DFT results

[r2SCAN+rVV10] Ag₂Te (space group No. 224), NSP calculation: volume = 35.8 Å³/atom; vs experimental value: Ag2Te (P21/c): volume = 22.61 Å³/atom (diffraction)
[r2SCAN meta-GGA] AgPdZr2F11 (space group C2/m): volume = 15.5 Å³/atom; vs experimental value: volume = 15.31 Å³/atom (diffraction)
[r2SCAN meta-GGA] Co₁₇Fe₉Si₆ (space group No. 225): largest atomic moment = 3.18 μB, magnetisation = 1.75 T, size of the spin polarisation at Fermi level = 60 %, lead of parallel spins over the best other order = 24 meV per magnetic atom
[r2SCAN+D4] As₂SSeTe (space group No. 1): energy of formation = -0.05 eV/atom
[r2SCAN+rVV10] As₃CsMg₄ (space group No. 123): volume = 26.6 Å³/atom
[DFT (PBE)] La₄LiRhSi₄ (space group No. 11): largest atomic moment = 0.14 μB, magnetisation = 0.03 T, size of the spin polarisation at Fermi level = 32 %, lead of parallel spins over the best other order = 18 meV per magnetic atom
[r2SCAN meta-GGA] MnRbTe₂ (space group No. 119): volume = 35.5 Å³/atom
[r2SCAN meta-GGA] CFe₈Mn₂ (space group No. 51): largest atomic moment = 3.00 μB, magnetisation = 2.45 T, size of the spin polarisation at Fermi level = 50 %, lead of parallel spins over the best other order = 9.5 meV per magnetic atom
[r2SCAN meta-GGA] α-As₂Te₃ (space group No. 12): density = 5.74 g/cm³, energy above competing phases = 1 meV/atom, cohesive energy = 2.51 eV/atom; vs experimental value: density = 6.25 g/cm³ (monoclinic), cohesive energy = 2.64 eV per atom (heats of formation)
[r2SCAN meta-GGA] Bi₂CaMn₂ (space group No. 11): volume = 26.5 Å³/atom
[r2SCAN meta-GGA] C2N2SBr2 (space group P21/m): density = 2.48 g/cm³, energy above competing phases = 288 meV/atom, cohesive energy = 4.09 eV/atom
[r2SCAN meta-GGA] AgLuTl (space group No. 189): density = 11.98 g/cm³, energy above competing phases = 5 meV/atom, cohesive energy = 3.36 eV/atom, states at Fermi level = 0.27 per eV per atom
[r2SCAN meta-GGA] FeNiP4 (space group P21): energy of formation = -0.41 eV/atom
[r2SCAN+rVV10] BaGeOS₂ (space group No. 40): volume = 24.6 Å³/atom
[DD-r2SCANH with spin-orbit coupling] Na₂Zn(SeO₄)₂·2H₂O (space group No. 2): computed band gap = 7.83 eV
[r2SCANh] Si2SeS3 (space group P21): computed band gap = 4.04 eV